Computed values

With DFT (r2SCAN), we obtain for Sn4SSeTe2 (Pm) (+0.8% biaxial strain in the (001) plane) a cell length a of 6.550 angstrom, a b of 4.225 angstrom, a unit cell dimension c of 8.875 angstrom, a density of 5.686 g cm⁻³, an average nearest-neighbor distance ⟨dNN⟩ of 2.775 angstrom and a shortest bond length from Te to its first coordination sphere of 2.965 angstrom.

With SevenNet-l3i5 (machine-learned potential), we obtain for CdLaScO4 (#107) a lowest ω_opt(Γ) (< 0 if imaginary) of -170.5 1/cm.

With HSE06@PBE, we obtain for Mg3Y2P4 (#215) a calculated lowest direct band-gap energy E_dir of 2.516 eV.

With DFT (PBE), we obtain for nickel trialuminide (#166) ([0001] axis strained uniaxially by -0.75%) a mean transverse normal strain of 0.283 %.

With PET-OMAD-S (machine-learned potential), we obtain for TaVN2 (P-6m2) a second-order elastic constant C44 of 197.4 GPa, a VRH Poisson's ratio of 0.219, a polycrystalline longitudinal sound velocity of 7.293 km/s, a polycrystalline transverse sound velocity of 4.375 km/s and a θD from elastic constants of 678.3 K.

With RPBE, we obtain for Fe2IrPd (#123) (remark: doubtful: the average over energy may be far from the value at the Fermi level itself, and can even change the other way) a DOS within ~0.4 eV of EF of 0.754 states/eV per atom.

Calculations on VGa2 (#181) with DFT (PBE) yield a DOS within ~0.2 eV of EF of 0.913 states/eV per atom.

Calculations on ordered Sn0.25Si0.75O2 (#5) (external pressure of 5 GPa) with DFT (PBE) yield a first-shell O bond distance (max.) of 1.643 angstrom and a relative change in volume ΔV/V0 of -20.59 %.

With DFT (PBE), we obtain for Be9V6Mn6Cu8 (#225) a ΔEf of 0.1 eV atom⁻¹.

With MACE-MPA-0 (machine-learned potential), we obtain for Eu2MgO3 (#71) (-1.6% biaxial strain parallel to (010)) an atomic volume of 14 Å³ per atom.

Calculations on Sn4Se3S (Pm-3m) (+3.6% biaxial strain in the (111) plane) with hybrid DFT (HSE06) yield a calculated E_gap of 0.0 eV. Experiment gives unstrained Sn4Se3S (alloy, Pnma) a band gap of 0.99 eV (77 K).

With DFT (r2SCAN), we obtain for hcp Cu (P63/mmc) (at 4.5 GPa) an atomic volume of 11 Å³ per atom. In experiments on Cu (Fm-3m) at ambient pressure, the volume is 11.81 Å³/atom (diffraction).

With PET-MAD-S 1.6 (machine-learned potential), we obtain for ordered PbS0.5Se0.5 (#166) (+4.5% biaxial strain parallel to (0001)) an atomic volume of 29 Å³ per atom.

With PET-MAD-S 1.6 (machine-learned potential), we obtain for Nb4AsP3 (P1) a GH of 96.31 GPa, a VRH Young's modulus of 242.1 GPa, a highest zone-center phonon frequency of the computed cell of 385.3 1/cm and a total-energy difference E − E(ordered C2) of -3.572 meV per atom.

With LDA (VWN), we obtain for MnCoNi2 (#47) a calculated E_gap of 0.0 eV.

With DFT (PBE), we obtain for ordered W0.5Mo0.5Sb (#187) (-0.8% biaxial strain parallel to (10-10)) a DOS within ~0.2 eV of EF of 0.516 states/eV per atom, an average electron speed at the Fermi level of 4.903 10⁵ m/s, a strain energy of 2.075 meV per atom and a direction-averaged in-plane stress σip (positive for tension) of -1.996 GPa.